Simulation summary

α-Zr2N2S | GGA-PBEsol | cell volume per atom: 14.2 A^3/atom [measured: volume 14.43 Å³/atom (diffraction)]
Ti3Cr2C2N3 (space group R-3m), v_C^×, pure-element reservoirs, 40-atom supercell | GGA-PBEsol | E_form: 0.30 eV
NiO2, S substituting for O in a sheet, 1 in 24 | optB88-vdW (remark: doubtful) | IP: 8.16 eV
ordered W0.4Mo0.6, thin film exposing the (110) face, ca. 9 Å thick | GGA-PBEsol | WF: 4.81 eV
ordered Mg0.125Zn0.875Se0.125Te0.875 (space group Pmm2) | HSE | ΘD (elastic): 227.1 K
Ag2CuZn3 (space group Cmmm), (010) surface, 6.3 Å film | HSE | density of electronic states g(E) within roughly 0.2 eV on either side of the Fermi level: 0.359 states/eV per atom
Hf5Fe4Pd (space group P4/mmm), (101) surface, 12.1 Å film | HLE17 | density of electronic states g(E) within roughly 0.2 eV on either side of the Fermi level: 0.733 states/eV per atom
RhSb3S8 (space group R-3m), two-dimensional structure, 1-layer-thick film | rev-vdW-DF2 | WF: 5.43 eV
Zr2MoN3 (space group C2/m), v_N^× (site 2 of 4), 36 atoms per supercell | r²SCAN | average nearest-neighbor outward relaxation at the defect site: 0.015 Å | maximum change in position of a host atom: 0.082 Å
La3SnO3 (space group P-1), Se_O (site 3 of 3), 1 out of 12 | HSE | substitution energy E_sub: 2.90 eV
Al3GaSn4Te4 (space group Pm) | rVV10 | B0: 27 GPa
ordered MgS0.8Te0.2 (space group I4/m) | r²SCAN | hole conductivity effective mass (directional harmonic mean): 0.879 m₀
strontium hafnate (space group Cmcm), Mg_Sr (4-fold site), Mg doping level: 25% | GGA-PBEsol | calculated largest spacing between adjacent energy levels near the Fermi level: 3.976 eV | calculated energy of the lowest unoccupied state relative to the highest occupied state: 3.976 eV [measured: undoped SrHfO3 (cubic perovskite, Pm-3m): band gap 6.1 eV]
ordered AlP0.5Sb0.5 (space group I-42d), Se_Sb, 1 out of 10 | r²SCAN | unit-cell edge length a: 5.803 Å | cell length c: 11.52 Å | average distance from the impurity site to the 4 nearest atoms: 2.594 Å | atomic volume change ΔΩ/Ω0: -1.257 %
CaPdIn5 (space group P4/mmm), In_Ca^×, pure-element reservoirs, 28-atom supercell | GGA-PBEsol | E_form: 2.31 eV
B2CV6 (space group R-3) | WC (remark: doubtful: it includes the strain energy of another functional's geometry) | energy relative to the composition-weighted average of CV2 and BV2 in their P-3m1 forms: 4.693 meV per atom
CaPd6As4 (space group P-6m2), Si_As (9-fold site), 1 out of 12 | GGA-PBEsol | substitution energy E_sub: -1.08 eV
Sr2ZnNAs (space group P2_1/m), (100) surface plane, film thickness 6.5 Å | GGA-PBEsol | E_vac − E_CBM: 1.88 eV
SrZrAs2O8 (space group C2/m) | r²SCAN | cell volume per atom: 15.0 A^3/atom
ZrTiAg (space group P4/nmm) | r²SCAN | unit-cell edge length a: 3.494 Å | cell length c: 9.395 Å | ρ: 7.152 g/cm^3 | average nearest-neighbour interatomic distance: 2.857 Å | shortest interatomic distance: 2.745 Å
RhTeS2 (space group R-3m) | GGA-PBEsol | lowest q = 0 optical phonon frequency ν_opt (minus sign if imaginary): 63.03 cm^-1
ordered SrPbSTe0.25Se0.75 (space group R3m) | MACE-MPA-0 (machine-learned potential) | second-order elastic constant C44: 31.51 GPa | Γ-point frequency of the computational cell's topmost phonon branch: 192.3 cm^-1 | energy relative to the composition-weighted average of SrPbSSe and SrPbSTe in their R3m forms: 9.883 meV per atom | isotropic Poisson ratio (VRH): 0.252 | polycrystalline P-wave velocity: 3.580 km s⁻¹ | vt (polycrystal): 2.062 km s⁻¹
Ru5Ge (space group P2/m) | WC | density of electronic states g(E) within roughly 0.4 eV on either side of the Fermi level: 1.078 states/eV per atom
W2Re2MoS6Se4 (space group Cm) | r²SCAN+D3(BJ) | ρ: 7.857 g/cm^3 | average nearest-neighbour interatomic distance: 2.414 Å | unit-cell edge length a: 15.79 Å | lattice parameter b: 3.180 Å | cell length c: 11.33 Å | β (conventional cell): 93.19 deg
Ag2CuTaTe4 (space group P-42m) | GGA-PBEsol | static dielectric constant κ: 8.7
YSc4N5 (space group I4/m), (100) surface plane, film thickness 10.8 Å | GGA-PBEsol | E_surf: 1.72 J/m²
Ir2RhAl3 (space group P4/mmm), Al_Ir^×, pure-element reservoirs, 24-atom supercell | vdW-DF (remark: doubtful: it includes the strain energy of another functional's geometry) | E_form: 2.67 eV
In2GaAl3As6 (space group P3m1), Sn_In (site 2 of 2), 1 out of 8 | r²SCAN | unit-cell edge length a: 4.116 Å | cell length c: 20.25 Å | average distance from the impurity site to the 4 nearest atoms: 2.626 Å | atomic volume change ΔΩ/Ω0: 0.532 %
CoCu2 (space group P2/m) | GGA-PBEsol | density of electronic states g(E) within roughly 0.2 eV on either side of the Fermi level: 0.818 states/eV per atom | spin polarization around the Fermi energy: -59.87 % | Hill-averaged shear modulus GH: 69.09 GPa | Hill Young's modulus EH: 184.4 GPa | maximum local spin moment: 1.613 μB | isotropic Poisson ratio (VRH): 0.335
Pb4Zr3TiO12 (space group Cm) | Hartree-Fock | B0: 127 GPa
FeCo3Ni2 (space group C2/m), (110) surface, 9.6 Å film | HSE (remark: doubtful: it includes the strain energy of another functional's geometry) | E_surf: 2.09 J/m²
Ag2PdSnF8 (space group P-1), (110) surface plane, film thickness 7.5 Å | HSEsol | E_vac − E_CBM: 4.97 eV